First-principles data

According to GGA-PBE, In₂Ga₃AlP₆ (space group C2) has a hole effective mass (harmonic mean over directions) of 0.204 m_0. According to SevenNet-l3i5 (machine-learned potential), the (010) surface of TiSi (space group Cmmm) (film 16.4 angstroms in thickness) has a surface energy of 1.22 J m-2. According to r2SCAN meta-GGA, HfVPt₅NiSi₈ (space group Pm) has a density ρ of 10.30 g/cm^3, an average nearest-neighbor distance of 2.416 Å, a unit-cell edge length a of 5.538 Å, a lattice parameter b of 6.914 Å, a c-axis length of 6.265 Å and an interaxial angle β in the conventional cell of 90.36 degrees. At the GGA-PBEsol level, the (112̄0) surface of ordered Hg₀.₅Zn₀.₅Se₀.₅Te₀.₅ (space group P3m1) (film 8.6 angstroms in thickness) shows a surface energy of 0.22 J m-2. Experiment gives WS2 (R3m) an optical gap of 2.07 eV (3R). At the PBE0+D3(BJ)-ATM level, 3R-WS₂ shows a theoretical maximum bandgap in the neighbourhood of the Fermi energy of 2.244 eV and a theoretical energy of the lowest unoccupied state relative to the highest occupied state of 2.244 eV. When Pt (Fm-3m) is measured, a = 3.924 Å (fcc, 298 K). According to GGA-PBEsol, face-centered cubic Pt has a unit-cell edge length a of 3.915 Å. At the DFT-LDA level, C replacing N (CN) (site 5 of 8) in ordered Ga₀.₅Al₀.₅N (space group P3m1) (C doping level: 12.5%) (remark: doubtful) shows a total magnetic moment per cell of 0.209 Bohr magnetons and a maximum site-projected spin moment of 0.061 Bohr magnetons. At the rev-vdW-DF2 level, InBiSb₆Te₁₂ (space group Pm) shows a volume of 32.8 Å3/atom. According to r2SCAN meta-GGA, the (110) surface of Heusler MnNi₂Sn (film 8.4 angstroms in thickness) has a theoretical band-gap energy of 0.00 eV. According to GGA-PBEsol, the (112̄0) surface of ordered Cd₀.₅Zn₀.₅O (space group P3m1) (film 10.1 angstroms in thickness) has a CBM depth below vacuum of 5.13 eV. At the GGA-PBEsol level, the (11-20) surface of AuCd (space group R-3m) (9.0 Å film) shows an average nearest-neighbor distance of 2.788 Å, a slab thickness d between the centres of the outermost atoms of 7.684 Å and a closest atom–atom distance of 2.746 Å. At the MACE-MPA-0 (machine-learned potential) level, the (001) surface of MgAl (space group P2/m) (film 22.7 angstroms in thickness) shows a surface energy of 0.58 J m-2. According to GGA-PBE, Sb substituting for Si in Ge7Si (space group Amm2) (1 in 4) (remark: doubtful: it includes the strain energy of another functional's geometry) has a substitution energy of 0.57 eV. At the HSEsol level, the (010) surface of GeSc₂SeTe₃ (space group Imm2) (film 5.7 angstroms in thickness) shows a theoretical minimum vertical band gap of 1.529 eV. According to EAM (force field), TaWCo₄ (space group P6̄m2) has a Hill-averaged shear modulus GH of 68.90 GPa, a modulus of elasticity (Hill average) of 186.1 GPa, a second-order elastic constant C11 of 313.0 GPa, a second-order elastic constant C12 of 158.3 GPa, a second-order elastic constant C13 of 150.7 GPa and a second-order elastic constant C33 of 319.0 GPa. According to PW91, a slab cut parallel to the (100) plane of GaSn (approximately 11 Å thick) has a theoretical band-gap energy of 0.00 eV. According to SevenNet-l3i5 (machine-learned potential), CdInAlO₄ (space group R3m) (remark: without LO-TO splitting) has a maximum zone-center phonon frequency (no LO-TO splitting) of 653 cm-1. At the MS2 level, Ag replacing Cu (AgCu) in CuCr₂Se₄ (space group I4₁/amd) (1/4 substitution) (remark: doubtful: it includes the strain energy of another functional's geometry) shows a substitution energy of 0.43 eV. According to GGA-PBE, the (112̄0) surface of MgZrO₃ (space group R3c) (film 5.3 angstroms in thickness) has a theoretical minimum vertical band gap of 4.227 eV. According to DFT-LDA, the (110) surface of zincblende Si₀.₅Ge₀.₅ (21.5 Å slab, dangling bonds saturated with H) has a CBM depth below vacuum of 3.49 eV. In the lab, the (110) surface of GaSb (F-43m) shows an ionisation energy of 4.91 eV ((110) face). According to DFT-LDA, the (110) surface of GaSb-I (film 12.8 angstroms in thickness) has a valence band maximum below the vacuum level of 4.65 eV. At the GGA-PBE level, TiNbC₂ (space group P4/mmm) shows a DOS near EF (about ±0.4 eV) of 0.314 states/eV per atom. Measurements on the (001) surface of Al (Fm-3m) find a work function of 4.41 eV (fcc, (001) face). According to DFT-LDA, the (001) surface of Al (space group Fm-3m) (8.1 Å film) has a workfunction of 4.45 eV. At the GGA-PBEsol level, the (11-20) surface of VTaC2 (space group R-3m) (4.6 Å film) shows a workfunction of 4.27 eV. According to PET-OMat-S (machine-learned potential), the (110) surface of beta-NiAl (film 16.2 angstroms in thickness) has a surface energy of 1.57 J m-2. According to PBE0@PBE, a slab cut parallel to the (110) plane of Cd₂As₂O₇ (approximately 11 Å thick) has a theoretical band-gap energy of 4.48 eV. According to PBE+D3(BJ), As replacing S (AsS) in ordered InSe₀.₅S₀.₅ (space group R3m) (1/7 substitution) has a substitution energy of 1.65 eV. According to SevenNet-l3i5 (machine-learned potential), HfNbC2 (space group Pmmn) has a bulk modulus K of 265 GPa. According to DFT-LDA, a two-dimensional structure of TaSe₂ (space group P6₃/mmc) (thickness of 3 layers) has a DOS near EF (about ±0.2 eV) of 0.801 states/eV per atom. Measurements on Ag (P63/mmc) find a volume of 18.04 Å³/atom (diffraction). At the GGA-PBE level, 4H hexagonal Ag shows a volume of 17.9 Å3/atom. At the optB88-vdW level, Sb replacing Ge (SbGe) (site 3 of 5) in WGeSi (space group Cm) (Sb doping level: 6.67%) shows a DOS near EF (about ±0.4 eV) of 0.198 states/eV per atom. At the GFN1-xTB (tight binding) level, B₃PN₂ (space group Cmc2₁) shows a bulk modulus K of 276 GPa.